First-principles data

| formula | symmetry | case | theory | remark | result | experiment |
|---|---|---|---|---|---|---|
| AgTaS3(1 1 0) surface | Cmcm, orthorhombic | 6.6 Å thick film | PBE | - | mean distance to the nearest neighbour 2.427 Å; distance between the film's outermost nuclei 6.079 Å; shortest distance between two atoms 2.282 Å | - |
| double perovskite Sr2CuTeO6 | - | - | PBEsol | - | calculated widest gap near the Fermi level 0.451 eV; calculated gap between filled and empty levels 0.307 eV | - |
| KVSe2 | C2/c | (001) surface, 10.4 Å film | SevenNet-l3i5 (machine-learned potential) | - | surface energy 0.4 J/m2 | - |
| SnGeO4(1 0 0) surface | I-4m2, tetragonal | 3.9 Å thick film | PBEsol | - | electron affinity 5.4 eV | - |
| ilmenite-type ZnGeO3 | R-3, rhombohedral | neutral vacant Ge site (Va_Ge), cell size N_atoms = 40 | PBE | - | mean outward shift of the defect site's first shell of neighbours 0.249 Å; largest shift of a host atom 0.466 Å | - |
| Hf3ZrSe8 | P-3m1, trigonal | I-for-Se substitution (I_Se) (site 1 of 4), I doping level: 12.5% | PBE | - | calculated gap between filled and empty levels 0.000 eV | - |
| MoReS2Te2 | Imm2 | (110) surface, 15.1 Å film | PBE | - | work function 4.7 eV | - |
| Al3GaO6 | R-3, rhombohedral | neutral vacant O site (Va_O), cell size N_atoms = 40 | PBE | - | calculated widest gap near the Fermi level 3.688 eV; calculated gap between filled and empty levels 3.688 eV | Al3GaO6 (alloy, R-3c): band gap 7.88 eV (film, XPS energy-loss onset) |
| SrZrO3 | Pnma | (001) surface, 8.7 Å film | RPBE | - | calculated smallest direct gap 3.502 eV | - |
| β-LiAg(1 1 0) surface | Pm-3m, cubic | 4.4 Å thick film | PBE+D3 | doubtful | density of states within about 0.2 eV of the Fermi level 0.309 states/eV per atom | - |
| PtNiAl2 | I4/mmm, tetragonal | - | r2SCAN | - | density of states within about 0.4 eV of the Fermi level 0.395 states/eV per atom | - |
| HgInGaTe4 | I-4, tetragonal | - | r2SCAN | - | bulk modulus 29 GPa | - |
| In3P2As(1 0 0) surface | I-4m2, tetragonal | 8.5 Å thick film | PBE | - | electron affinity 4.1 eV | - |
| CrSBr | Pmmn, orthorhombic | two-dimensional (2D) nanosheet, 2 layers thick | HSE06 | - | net magnetic moment 1.0 μB/atom | - |
| ZnO | F-43m | (110) surface, 6.5 Å film | LDA | - | electron affinity 5.1 eV | ZnO (wurtzite, P63mc): electron affinity 4.57 eV (298 K) |
| SnGeSb4Te8 | - | Pb-for-Sb substitution (Pb_Sb) (site 3 of 4) in a sheet, Pb doping level: 25% | PBEsol | doubtful | work function 4.8 eV | - |